DFT results

According to DFT (LDA), ordered SnS1.25Se0.75 [P3m1, No. 156] has an orientationally averaged effective hole mass (harmonic average) of 0.635 m_e.

According to PET-OMAD-S (machine-learned potential), CdGePAs [R3m, No. 160] has a c44 of 20.41 GPa, a Hill-averaged Poisson ratio of 0.342, a longitudinal sound velocity vl (polycrystalline) of 4.168 km/s, a polycrystalline transverse sound velocity of 2.042 km/s and a Debye temperature from elastic constants of 236.1 K.

According to DFT-PBEsol, Cd5ZnS4Se2 [P3m1, No. 156] (remark: doubtful) has a mean electronic dielectric constant ε∞ of 6.842, an isotropic average of the lattice thermal conductivity tensor at 300 K of 4.356 W/mK, a lattice contribution to the thermal conductivity normal to the c axis at 300 K of 4.746 W/mK, a c-axis lattice thermal conductivity at 300 K of 3.576 W/mK, an average lattice thermal conductivity of the isotopically pure crystal at 300 K of 4.459 W/mK and a polarization-averaged long-wavelength refractive index of 2.616.

Measurements on YAlO3 (P63/mmc) find a volume of 12.34 Å³/atom (diffraction). At the MACE-MPA-0 (machine-learned potential) level, yttrium monoaluminate [P2_1/m, No. 11] shows a volume per atom of 14 Å3/atom.

At the MS2 level, TiAl5 [C2/m, No. 12] (lattice fixed to that of NiAl5) shows an electronic DOS in a window of about ±0.2 eV centered on the Fermi energy of 0.636 states/eV per atom.

According to DFT-r2SCAN, frankdicksonite (barium difluoride) (initial space group C2/m) has an energy difference ΔE with respect to the fluorite structure of 0.000 meV atom⁻¹.

When unstrained GeTe (Fm-3m) is measured, the volume is 26.81 Å³/atom (diffraction). According to DFT-PBEsol, alpha-GeTe [R3m] (+0.5% biaxial strain in the (0001) plane) has a volume per atom of 26 Å3/atom.

According to SevenNet-0+D3(BJ) (machine-learned potential), barium gallate [P2_1, No. 4] has a volume per atom of 16 Å3/atom.

At the DFT-HSE06 level, MgScTi [P3m1, No. 156] (lattice fixed to that of MgScZr) shows a minimum optical phonon frequency ω_min at the Γ point (imaginary modes negative) of 87.13 cm^-1.

According to DFT-r2SCAN, ordered ZnSnBiP0.5As0.5 [P1, No. 1] has a volume per atom of 29 Å3/atom.

At the DFT-PBEsol level, Zn4GaSn [Pmmm, No. 47] shows an electronic DOS in a window of about ±0.2 eV centered on the Fermi energy of 0.327 states/eV per atom, a Drude plasma energy ħω_p averaged over directions of 10.35 eV and a product of resistivity and electron mean free path, averaged over directions of 6.758 10⁻¹⁶ Ω m².

At the DFT-PBEsol level, YRuRhAs2 [I-4m2, No. 119] shows a ρ_calc of 8.633 g/cm3, an average nearest-neighbour interatomic distance of 2.568 Å, an a-axis length of 4.061 Å, a lattice constant c of 10.33 Å and a ⟨d⟩ from the Y site to its 16 NNs of 3.209 Å.

According to rSCAN, HfAg2 [P6/mmm, No. 191] has a volume per atom of 18 Å3/atom.

According to WC, ordered In0.5Ga0.5 [P4/mmm, No. 123] (lattice fixed to that of InSn) has an electronic DOS in a window of about ±0.2 eV centered on the Fermi energy of 0.495 states/eV per atom.

According to DFT-HSE06, BeCd3STe3 [P3m1, No. 156] has a conduction-band effective mass of 0.17 m_e.

At the DFT-HSE06 level, ordered CuSn0.5Ge0.5P2 [I-4, No. 82] shows a formation enthalpy of 0.0 eV per atom.

According to DFT-HSE06, Cr3N [P6_322, No. 182] (remark: without LO-TO splitting) has a top zone-centre optical mode of 677 cm^-1.

At the DFT-PBEsol level, Sn2GePb2 [R-3m, No. 166] shows a minimum optical phonon frequency ω_min at the Γ point (imaginary modes negative) of 14.21 cm^-1.

At the DFT-PBEsol level, Mn3Fe5 [R32] (remark: doubtful: the cell isn't fully relaxed) shows a magnetization M of 0.8 μ_B/atom.

At the DFT-r2SCAN level, Ta2Ti3CN4 [P-6m2, No. 187] shows an electronic DOS in a window of about ±0.2 eV centered on the Fermi energy of 0.328 states/eV per atom, a spin polarization P close to the Fermi level of 3.10 % and a maximum local spin moment of 0.639 Bohr magnetons.

According to DFT-PBEsol, La2Al2Se [C2/m, No. 12] has a volume per atom of 26 Å3/atom.

According to DFT-PBEsol, HfPtAg2 [I4/mmm] (on the lattice of HfPtPd2) has an electronic DOS in a window of about ±0.2 eV centered on the Fermi energy of 0.447 states/eV per atom, a mean carrier speed at the Fermi energy of 4.567 10⁵ m/s, a Drude plasma energy ħω_p averaged over directions of 4.602 eV, an in-plane Drude plasma frequency of 5.182 eV, a c-axis unscreened plasma energy of 3.138 eV and a product of resistivity and electron mean free path, averaged over directions of 14.96 10⁻¹⁶ Ω m².

At the DFT-r2SCAN level, Mg3Ca [Pm-3m, No. 221] (remark: without LO-TO splitting) shows a top zone-centre optical mode of 230 cm^-1.

At the HSE06+D3 level, Ca2Ga2S5 [P-3m1, No. 164] shows a minimum optical phonon frequency ω_min at the Γ point (imaginary modes negative) of 36.41 cm^-1.